First-principles data

According to PBEsol, the neutral point defect S_Te (next to 3 Sb) in a sheet of SnSb2S2Te2 (under -0.5% of biaxial strain in its plane, 28-atom cell) has a thickness between the outermost atoms of 10.14 Å, an avg. 1NN radial relaxation around the defect (+ outward, − inward) of -0.050 Å and a largest displacement of a host atom of 0.063 Å.
At the HSEsol level, Ga2BP3 (Cc) shows a calculated band gap of 1.68 eV.
According to r²SCAN, the (010) surface of Pt2GeSi (P21/m) (3.6 Å film) has a density of states N(E) averaged over approximately EF ± 0.2 eV of 0.573 states/eV per atom.
At the PET-OMat-S (machine-learned potential) level, MnTiBa2Sb4 (I-4m2) (remark: without LO-TO splitting) shows a top zone-centre optical mode of 231 1/cm.
At the PBE level, FeB-type HfSi (Pnma) shows an a-axis lattice constant of 6.906 Å, a lattice parameter b of 3.793 Å, a lattice constant c of 5.249 Å, a D_calc of 9.977 g/cm³, an average nearest-neighbor distance of 2.592 Å and a closest atom–atom distance of 2.472 Å. As measured, it has a = 6.889, b = 3.772, c = 5.223 Å (diffraction, on the paper's own axes) and a density of 10.27 g/cm³ (FeB type).
At the rev-vdW-DF2 level, the neutral point defect V_Te (site 2 of 3) in Mo2STe3 (P3m1) (24-atom cell) shows an avg. 1NN radial relaxation around the defect (+ outward, − inward) of -0.094 Å and a largest displacement of a host atom of 0.120 Å.
According to optB88-vdW, the (100) surface of TiNiGe2 (Pmn21) (3.9 Å film) has a density of states N(E) averaged over approximately EF ± 0.2 eV of 0.586 states/eV per atom.
According to PBE, TiHf2N3 (110) (I4/mmm) (8.9 Å film) has a surface energy γ of 1.46 J m⁻².
At the PBE level, the (0001) surface of α-Zr (P63/mmc) (10.3 Å film) shows an average nearest-neighbor distance of 3.051 Å, a slab thickness between the outermost nuclei of 7.525 Å and a closest atom–atom distance of 3.051 Å.
At the HSE06 level, B2NP (P3m1) shows a calculated band gap of 1.20 eV.
At the r²SCAN level, HfTiCN (R3m) shows a density of states N(E) averaged over approximately EF ± 0.4 eV of 0.265 states/eV per atom.
According to PBE, PtSeTe (11-20) (P3m1) (9.8 Å film) has a density of states N(E) averaged over approximately EF ± 0.2 eV of 0.381 states/eV per atom.